{"formula": "Ca1 La2 O6 Ti1", "sg": "R-3", "xc": "DFT (PBE)", "low-frequency dielectric constant": 122}
{"formula": "Al2 Co1 Pt1", "sg": "P4/mmm", "xc": "PET-OMat-S (machine-learned potential)", "heat of formation [eV/atom]": -0.8}
{"formula": "Mn2 O1 Se1", "sg": "P-4m2", "case": "+2% (001) biaxial strain, out-of-plane dimension fixed", "xc": "PET-OMat-S (machine-learned potential)", "elastic strain energy [meV/atom]": 11.87, "average in-plane stress (σxx + σyy)/2 (tensile > 0) [GPa]": 3.533}
{"formula": "Ag1 F5 Li4", "sg": "R-3m", "xc": "PET-MAD-S 1.6 (machine-learned potential)", "heat of formation [eV/atom]": -2.8}
{"formula": "Fe3 Ge2 Sn1", "sg": "P-6m2", "case": "magnetic moments reversed on every other (0001) plane", "xc": "DFT (PBE)", "near-Fermi-level density of states (DOS, window half-width ≈ 0.4 eV) [states/eV per atom]": 0.757, "maximum local spin moment [Bohr magnetons]": 1.564}
{"formula": "Au5Cu3Sn8", "sg": "C2/m", "xc": "MACE-MPA-0 (machine-learned potential)", "Hill shear modulus [GPa]": 18.89, "Young's modulus (Voigt–Reuss–Hill average) [GPa]": 52.16, "νH": 0.381, "polycrystalline longitudinal sound velocity [km/s]": 3.137, "transverse sound velocity vt of the polycrystalline aggregate [km/s]": 1.377, "Debye temperature from elastic constants [K]": 164.8}
{"formula": "ZrTiSiGe", "sg": "Pm", "case": "+1.6% uniaxial strain along [010], other dimensions held", "xc": "DFT (PBEsol)", "mean nearest-neighbour distance [Å]": 2.577, "min. Ti–1NN distance [Å]": 2.581, "d_max from Ti to its first coordination shell [Å]": 2.902}
{"formula": "Cu2 S4 Sn1 Zn1", "sg": "I-4", "observed": "formation enthalpy -467.6 kJ/mol, or -0.6058 eV/atom", "xc": "r2SCAN meta-GGA", "heat of formation [eV/atom]": -0.6}
{"formula": "ordered Mg0.25Hg0.25Zn0.5", "sg": "Fm-3m", "xc": "PET-OMat-S (machine-learned potential)", "remark": "without LO-TO splitting", "highest-frequency Γ mode without LO–TO splitting [1/cm]": 181}
{"formula": "alpha-PbO", "sg": "P4/nmm", "observed": "smallest direct gap 2.84 eV (300 K, optical absorption)", "xc": "HSE06 hybrid DFT", "calculated minimum direct energy gap [eV]": 3.260}
{"formula": "Co1 Fe6 Mo1", "sg": "P-6m2", "xc": "MACE-MPA-0 (machine-learned potential)", "cell volume per atom [Å3/atom]": 12}
{"formula": "As1 Co2 Nd2 Pt6", "sg": "Amm2", "xc": "DFT (PBE)", "lattice parameter a [Å]": 4.278, "cell parameter along the b axis [Å]": 17.96, "lattice constant c [Å]": 5.223}